[r2SCAN+rVV10] ScGe₂SbTe₅ (P3m1), at 1 gigapascals: length of lattice vector a = 4.178 angstrom, c = 16.93 angstrom, ρ = 6.165 g/cm3, mean nearest-neighbor separation = 2.907 angstrom, shortest Sb nearest-neighbour distance = 2.946 angstrom, maximum first-shell Sb–neighbour separation r_max = 3.227 angstrom
[r²SCAN] Al₂Ni₂TaGe (I4/mmm): length of lattice vector a = 3.999 angstrom, c = 19.98 angstrom, ρ = 8.835 g/cm3, mean nearest-neighbor separation = 2.530 angstrom
[r²SCAN] Ti₂Te (P6₃/mmc): length of lattice vector a = 3.419 angstrom, c = 11.96 angstrom, ρ = 6.126 g/cm3, mean nearest-neighbor separation = 2.783 angstrom
[r²SCAN] Zr₄N₃ (C2/m): length of lattice vector a = 10.79 angstrom, unit-cell parameter b = 3.260 angstrom, c = 5.615 angstrom, ρ = 6.966 g/cm3, mean nearest-neighbor separation = 2.247 angstrom, lattice parameter β (conventional cell) = 100.8 °
[r²SCAN] W₂NbTa₃C₃ (P3m1), P3m1 ordering, 0% unlike pairs: length of lattice vector a = 3.098 angstrom, c = 14.49 angstrom, ρ = 14.33 g/cm3, mean nearest-neighbor separation = 2.166 angstrom
[r2SCAN+D3(BJ)] C₂As₂F₁₂N₂Te₄ (P2₁/c), at 4 gigapascals: length of lattice vector a = 5.947 angstrom, unit-cell parameter b = 9.960 angstrom, c = 12.53 angstrom, ρ = 4.500 g/cm3, mean nearest-neighbor separation = 1.795 angstrom, shortest C nearest-neighbour distance = 1.155 angstrom
[r²SCAN] V₃CP (Cmcm), +0.5% equibiaxial strain in (001): length of lattice vector a = 3.126 angstrom, unit-cell parameter b = 9.676 angstrom, c = 7.455 angstrom, ρ = 5.767 g/cm3, mean nearest-neighbor separation = 2.087 angstrom, shortest V nearest-neighbour distance = 1.968 angstrom
[HSE06+D3] C₁₆H₈F₆O₆S₂ (P1̄), at 0.5 gigapascals: length of lattice vector a = 5.778 angstrom, unit-cell parameter b = 8.461 angstrom, c = 9.528 angstrom, ρ = 1.904 g/cm3, mean nearest-neighbor separation = 1.249 angstrom, shortest H nearest-neighbour distance = 1.080 angstrom; vs lab value: C16H8F6O6S2 (P-1): a = 5.801, b = 8.592, c = 9.705 Å (single crystal, 100 K, single-crystal X-ray diffraction, on the paper's own axes)
[r²SCAN] Ti3Ga3Al2 (Pmmm): length of lattice vector a = 3.852 angstrom, unit-cell parameter b = 4.019 angstrom, c = 8.044 angstrom, ρ = 5.423 g/cm3, mean nearest-neighbor separation = 2.715 angstrom
[rev-vdW-DF2] Pt₂Zr₂Se₇Te (P3m1): length of lattice vector a = 3.805 angstrom, c = 22.65 angstrom, ρ = 7.325 g/cm3, mean nearest-neighbor separation = 2.636 angstrom
[r²SCAN] Ni₂Pd₃PtFe₂ (Pmmm): length of lattice vector a = 3.719 angstrom, unit-cell parameter b = 3.761 angstrom, c = 7.644 angstrom, ρ = 11.54 g/cm3, mean nearest-neighbor separation = 2.645 angstrom
[r²SCAN] Co₂Fe₁₃ (C2/m): length of lattice vector a = 12.09 angstrom, unit-cell parameter b = 4.036 angstrom, c = 7.404 angstrom, ρ = 8.068 g/cm3, mean nearest-neighbor separation = 2.452 angstrom, lattice parameter β (conventional cell) = 105.9 °
[r2SCAN+D3(BJ)] C₁₄H₁₆N₂Se₆ (P1̄), at 4 gigapascals: length of lattice vector a = 4.205 angstrom, unit-cell parameter b = 9.479 angstrom, c = 9.805 angstrom, ρ = 2.985 g/cm3, mean nearest-neighbor separation = 1.261 angstrom, avg. 1NN shell distance (Se site) = 1.883 angstrom
[r²SCAN] Ni2GeSi (Pmc21): length of lattice vector a = 3.373 angstrom, unit-cell parameter b = 5.706 angstrom, c = 5.234 angstrom, ρ = 7.190 g/cm3, mean nearest-neighbor separation = 2.292 angstrom
[PBEsol] Al₂Tl₂Se₃S (Pm) (remark: doubtful): length of lattice vector a = 6.462 angstrom, c = 6.935 angstrom, lattice parameter β (conventional cell) = 117.8 °
[r2SCAN+rVV10] GaBN₂ (Aem2), at 4 gigapascals: length of lattice vector a = 5.818 angstrom, unit-cell parameter b = 5.714 angstrom, c = 4.758 angstrom, ρ = 4.559 g/cm3, mean nearest-neighbor separation = 1.548 angstrom, shortest B nearest-neighbour distance = 1.454 angstrom
[r²SCAN] AlGaZnS₄ (I4̄), -2.4% equibiaxial strain in (001): length of lattice vector a = 5.175 angstrom, c = 10.62 angstrom, ρ = 3.390 g/cm3, mean nearest-neighbor separation = 2.266 angstrom, shortest Zn nearest-neighbour distance = 2.324 angstrom, maximum first-shell Zn–neighbour separation r_max = 2.324 angstrom
[r2SCAN+rVV10] TiIn₂Cl₆ (P3̄m1): length of lattice vector a = 6.816 angstrom, c = 5.643 angstrom, ρ = 3.585 g/cm3, mean nearest-neighbor separation = 2.534 angstrom
[PBEsol] Mg3ZnO4 (Pmmm), +2% biaxial strain in the (100) plane: length of lattice vector a = 2.963 angstrom, unit-cell parameter b = 4.309 angstrom, c = 6.093 angstrom, ρ = 4.318 g/cm3, mean nearest-neighbor separation = 2.119 angstrom, shortest O nearest-neighbour distance = 2.102 angstrom
[r2SCAN+D3(BJ)] C₈H₆N₂O₂S₄ (P1̄), at 1.5 gigapascals: length of lattice vector a = 4.602 angstrom, unit-cell parameter b = 5.349 angstrom, c = 10.15 angstrom, ρ = 1.956 g/cm3, mean nearest-neighbor separation = 1.293 angstrom; vs lab value: C8H6N2O2S4 (P-1): a = 4.733, b = 5.627, c = 10.879 Å (single crystal, 298 K, single-crystal X-ray diffraction, on the paper's own axes)
[r2SCAN+D3(BJ)] ZrPtS4 (P2/m), -0.5% uniaxial strain along [001]: length of lattice vector a = 5.786 angstrom, unit-cell parameter b = 3.618 angstrom, c = 5.897 angstrom, ρ = 5.580 g/cm3, mean nearest-neighbor separation = 2.446 angstrom, shortest Pt nearest-neighbour distance = 2.418 angstrom
[PBEsol] Sn₃HfO₈ (Cmmm), -0.75% equibiaxial strain in (100): length of lattice vector a = 6.781 angstrom, unit-cell parameter b = 6.729 angstrom, c = 6.380 angstrom, ρ = 7.560 g/cm3, mean nearest-neighbor separation = 2.060 angstrom, shortest Hf nearest-neighbour distance = 2.057 angstrom
[PBEsol] IrCo8 (I4/mmm), at 16 GPa: length of lattice vector a = 7.305 angstrom, c = 3.448 angstrom, ρ = 11.98 g/cm3, mean nearest-neighbor separation = 2.379 angstrom, shortest Co nearest-neighbour distance = 2.364 angstrom, maximum first-shell Co–neighbour separation r_max = 2.503 angstrom
[r²SCAN] ZnNiY₂ (P4/mmm): length of lattice vector a = 3.457 angstrom, c = 6.974 angstrom, ρ = 6.014 g/cm3, mean nearest-neighbor separation = 2.971 angstrom